Crystal, Space group, Case, observed, Theory, Remark, Result
Mo1 Ni1 P8, "P-31c, trigonal", -, -, r2SCAN meta-GGA, -, shear modulus 114 GPa; Young modulus 271 GPa
As1 Ca1 Li1, "Pnma, orthorhombic", -, -, HSE06 hybrid DFT, -, calculated lowest direct bandgap 1.84 eV
Er1 Nb1 Si1, "I4/mmm, tetragonal", -, -, r2SCAN meta-GGA, -, ΔH_f -0.69 eV per atom
FeN, F-43m, "double counting: fixed, bands: pbesol, kelvin: 600", -, PBEsol+DMFT at 600 K with a fixed double counting, -, "proportion of states on the magnetic ions at the poorer edge of the DMFT band gap, defined as 0 if the gap is absent or set by a broad band 0.00 %"
ordered Mg0.5Zn0.5S, "Pna2_1, orthorhombic", -, -, HSE06 hybrid DFT, -, calculated bandgap energy 4.03 eV
nickel tellurite (NiTeO3), "Pnma, orthorhombic", compare: mixture, -, BEEF-vdW, -, DFT formation energy E_form (BEEF-vdW) -0.870 eV per atom; σ(ΔE_f) over the BEEF-vdW ensemble 0.192 eV per atom; ensemble spread of the energy of decomposition into competing phases 42 meV/atom; proportion of ensemble members predicting it to be more stable than the competing-phase mixture 23 %
H6 Na1 Sr1 Y1, "P3, trigonal", -, -, HSE06 hybrid DFT, -, calculated bandgap energy 4.06 eV
Bi2 Cs2 O5, "P1, triclinic", -, -, r2SCAN+rVV10, -, ρ_calc 6.43 g/cm3; E_hull (compound itself excluded from the hull) 18 meV/atom; cohesive energy per atom 3.67 eV per atom
Cu2 K1 S3, "Cmcm, orthorhombic", -, -, r2SCAN+rVV10, -, magnetization M 0.00 Bohr magnetons per atom
B2 Ge1 Mn5, "I4/mcm, tetragonal", -, -, r2SCAN meta-GGA, -, magnetization M 1.33 Bohr magnetons per atom
SrMg2Ga2N4, Cm, -, -, HSE06 hybrid DFT, -, calculated lowest direct bandgap 2.99 eV
Al1 Si1 Te1, "R-3m, rhombohedral", -, -, diffusion Monte Carlo on cohesion (with LDA's fixed nodes), -, DMC cohesive energy 3.88 eV per atom
rock-salt SrSe, Fm-3m, -, "density = 4.54 g/cm³, cohesive energy = 191 kcal/mol (298 K)", r2SCAN+rVV10, -, ρ_calc 4.55 g/cm3; E_hull (compound itself excluded from the hull) -471 meV/atom; cohesive energy per atom 4.71 eV per atom
Bi1 O4 Sc1, "P2/c, monoclinic", -, -, the RPA on formation and cohesion (on r2SCAN's orbitals), -, cohesive energy E_coh from ACFDT-RPA 4.86 eV per atom; random-phase-approximation (RPA) formation energy -2.15 eV per atom
V2Cr2C3, Cmcm, (131) surface, -, r2SCAN meta-GGA, -, specific surface energy 2.23 J/m2
Ca2TaMoO6, P21/c, -, -, the RPA on the spins' coupling (on r2SCAN+U's orbitals), -, energy of antiparallel relative to parallel spins in the random phase approximation -18 meV per magnetic atom
Bi1 Ge1 Te3, "R-3, rhombohedral", -, -, r2SCAN+D4, -, V/N 34.4 A^3/atom
Cs3 F6 Y1, "I4/mmm, tetragonal", -, -, "G0W0@r2SCAN, before the exciton", -, "calculated E_g (G0W0, no excitonic correction) 9.37 eV"
4H-strontium manganite, "P6_3/mmc, hexagonal", -, "SrMnO3 (4H hexagonal perovskite, P63/mmc): band gap = 2.5 eV (film, UV-Vis transmission)", PBE0, -, calculated bandgap energy 4.36 eV
Cd2 P4 Si1 Sn1, "I-4, tetragonal", -, -, r2SCAN+rVV10, -, ΔH_f -0.22 eV per atom
Ga1 In1 O5 Zn2, "P6_3/mmc, hexagonal", -, -, r2SCAN meta-GGA, -, magnetization M 0.00 Bohr magnetons per atom
Co1 N2 Zr4, "Cmcm, orthorhombic", -, -, r2SCAN meta-GGA, -, V/N 15.0 A^3/atom
CuCrZrSe4, P4122, -, -, r2SCAN meta-GGA, -, maximum magnetic moment on an individual atom 2.92 Bohr magnetons; magnetic polarization J 0.00 T; energy gain of the FM state over the most stable alternative spin configuration -1 meV per magnetic atom
Ca1 Cu3 O12 Pt4, "Im-3, cubic", (310) surface, -, r2SCAN meta-GGA, may be polar, specific surface energy 1.52 J/m2
Ag1 Cs3 F6, "I4/mmm, tetragonal", -, -, r2SCAN meta-GGA, -, V/N 22.0 A^3/atom
As1 Co1 Nb1, "Pnma, orthorhombic", -, -, the RPA on formation and cohesion (on r2SCAN's orbitals), from ferromagnetic hcp Co, random-phase-approximation (RPA) formation energy -0.54 eV per atom
La1 Lu1 Se2, "R-3m, rhombohedral", -, -, r2SCAN meta-GGA, -, ρ_calc 7.79 g/cm3; cohesive energy per atom 5.36 eV per atom; density of states at the Fermi level 0.437 per eV per atom
K2LiRuH6, P-3m1, -, -, r2SCAN meta-GGA, the magnetic order is undecided, magnetization M 0.10 Bohr magnetons per atom
Li2 S3 Sn1, "C2/c, monoclinic", "light: 520, lifetime: 1, gap: HSE06, bands: semilocal, shift: -0.03", -, AMSET (on r2SCAN's bands), with an input set by hand, electron mobility (μ_e) of the cell's absorber 16.0 cm2/V·s; hole mobility μ_p in the solar cell 14.4 cm2/V·s
LaRhHg, P-62m, (10-11) surface, -, r2SCAN meta-GGA, -, specific surface energy 0.93 J/m2
copper disulfide (CuS2), "Pnnm, orthorhombic", -, -, the RPA on a reaction (on r2SCAN's orbitals), -, "V_avg (RPA, vs. Li, lower cutoff 0.05 V) 2.20 V"
V2Si4O11, P-1, -, -, r2SCAN+U, -, shear modulus 53 GPa; Young modulus 135 GPa